Simulation summary

TPSS gives the B4 magnesium monoxide (10-10) surface (11.5 Å film) an electron affinity (EA) of 2.43 eV. When MgO (Fm-3m) is measured, the electron affinity is 0.85 eV.
PET-MAD-S 1.6+D3(BJ) (machine-learned potential) predicts that monoclinic Al₆Ga₂P₇N (No. 8) has a G_VRH of 53.96 GPa, a Hill-averaged Young's modulus of 135.4 GPa, a largest normal-mode wavenumber at the simulation cell's Brillouin-zone center of 577.4 cm^-1, a mixing energy relative to Al₃GaN₄ and Al₃GaP₄ in the P63mc structure of 98.50 meV/atom, a Poisson's ratio ν_H in the Hill approximation of 0.255 and an empirical Vickers hardness estimate of 8.148 GPa.
DFT (PBE) predicts that the (10-10) surface of alpha-quartz SiO2 (P3121) (15.9 Å film) has a surface energy γ of 2.35 J m-2. Experimentally, the (10-10) surface of SiO2 (P3121) has a surface energy of 1.03 J/m² (quartz, (10-10) face).
r2SCAN+D3(BJ) gives a sheet of Sb2SeTe2 (R3m) (2 layers) a hole effective mass (harmonic mean over directions) of 1.257 m_0.
PBE+D3(BJ) gives monoclinic Sn₄S₅TeSe₂ (No. 6) a formation enthalpy of -0.41 eV per atom.
DFT (PBEsol) gives the orthorhombic Zn₅S₃SeTe (010) surface (No. 44) (3.9 Å film) an electron affinity (EA) of 3.30 eV.
DFT (PBE) gives a neutral vacancy on the indium sublattice (site 2 of 5) in trigonal Pt₃In₅Al (No. 156) (36-atom cell) a density of electronic states g(E) within roughly 0.4 eV on either side of the Fermi level of 0.397 states/eV per atom.
PBE+D3(BJ) predicts that a two-dimensional crystal of monoclinic ordered Cd₀.₅Zn₀.₅Cl₂ (No. 10) (2 layers) has a cleavage energy of 0.20 J m-2.
DFT (PBE) gives calcite-type iron(III) borate a lattice constant a of 4.660 Å and a lattice parameter c of 14.65 Å. When it is measured, a = 4.628, c = 14.488 Å (calcite type, 298 K, X-ray powder diffraction).
DFT-LDA gives a two-dimensional crystal of monoclinic AlVSe₄ (No. 10) (1 layer) a theoretical band gap of 0.00 eV.
DFT (PBEsol) predicts that cubic B₄PN₃ (No. 215) has an atomic volume of 7.3 A^3/atom.
DFT-LDA predicts that hexagonal TaW₂MoS₈ (No. 187) has a density of electronic states g(E) within roughly 0.4 eV on either side of the Fermi level of 0.176 states/eV per atom.
DFT-LDA predicts that Cu2SnS3 (Cc) has an atomic volume of 18.9 A^3/atom. As measured, Cu2SnS3 (Cc) has a volume of 20.06 Å³/atom (293 K, diffraction).
PBE0@PBE gives the β-potassium bismuth disulfide (11-20) surface (12.3 Å film) a theoretical lowest direct bandgap of 3.275 eV. In the lab, bulk KBiS2 (alloy, Fm-3m) shows a band gap of 1.23 eV (diffuse reflectance).
MACE-MPA-0+D3(BJ) (machine-learned potential) predicts that a silicon-on-gallium substitution in rhombohedral In₂GaAlAs₄ (No. 160) (1 in 4) has a substitution energy of 1.07 eV.
rVV10 predicts that triclinic W₂TiMoSi₈ (No. 2) (remark: doubtful: it includes the strain energy of another functional's geometry) has a mixing energy relative to WMoSi₄ and WTiSi₄ in the C2/m structure of -2.535 meV/atom.
DFT (PBE) predicts that the trigonal InGaAsSb (11-20) surface (No. 156) (6.6 Å film) has a valence band maximum below the vacuum level of 4.90 eV.
revPBE predicts that the orthorhombic PdAg₂ (001) surface (No. 71) (13.0 Å film) (remark: doubtful: it includes the strain energy of another functional's geometry) has a surface energy γ of 0.81 J m-2.
PBE+D3(BJ) gives a neutral S vacancy (site 1 of 3) in Zr2S3Se (P3m1) (24-atom cell) a mean radial shift ⟨Δr⟩ of the defect's first neighbours (negative if inward) of 0.246 Å and a max. displacement of host atoms of 0.916 Å.
DFT (PBEsol) gives the orthorhombic ZrGeSi (010) surface (No. 43) (11.4 Å film) a density of electronic states g(E) within roughly 0.2 eV on either side of the Fermi level of 0.527 states/eV per atom.
GLLB-SC gives rhombohedral ordered Hg₀.₅Zn₀.₅S (No. 160) a theoretical band gap of 1.23 eV.
PBE+D3(BJ) predicts that a sheet of HfSnSe4 (P2/m) (1 layer) has a cleavage energy of 0.38 J m-2.
PET-OMat-S (machine-learned potential) gives monoclinic TiSn₃S₄Te₂Se₂ (No. 8) an atomic volume of 27.4 A^3/atom.
PBE+D3(BJ) gives monoclinic ZrSn₂PtSe₈ (No. 10) an atomic volume of 24.5 A^3/atom.
PET-MAD-S 1.6 (machine-learned potential) predicts that a neutral gallium antisite on the aluminum site (site 3 of 3) in monoclinic In₂GaAl₃N₆ (No. 8) (36-atom cell, from the pure elements) has an E_f of 1.88 eV.
SCAN gives the hcp aluminium (11-20) surface (No. 194) (9.9 Å film) a density of electronic states g(E) within roughly 0.2 eV on either side of the Fermi level of 0.470 states/eV per atom.
DFT (PBE) predicts that the (100) surface of GaAl2PAs2 (Imm2) (8.0 Å film) has a surface energy γ of 0.70 J m-2.
DFT-LDA gives the (010) surface of IrPtGeSi (P21/m) (5.4 Å film) a work function φ of 4.99 eV.
PET-OMAD-S (machine-learned potential) gives BaSrTi2O6 (Fm-3m) (remark: doubtful: the cell and its end members may not have kept one structure) a mixing energy relative to SrTiO₃ and BaTiO₃ in the I4/mcm structure of 6.866 meV/atom.
PBE+D3(BJ) gives a sheet of NbOSe (P63mc) (1 layer) a cleavage energy of 0.50 J m-2.
DFT (PBEsol) predicts that a neutral arsenic antisite on the indium site in wurtzite indium monoarsenide (36-atom cell) (remark: doubtful) has a total magnetization of the cell of 0.248 Bohr magnetons and a largest local magnetic moment (spin contribution) of 0.019 Bohr magnetons.
r2SCAN meta-GGA predicts that the chalcopyrite cadmium germanium diarsenide (110) surface (8.4 Å film) has a valence band maximum below the vacuum level of 5.22 eV.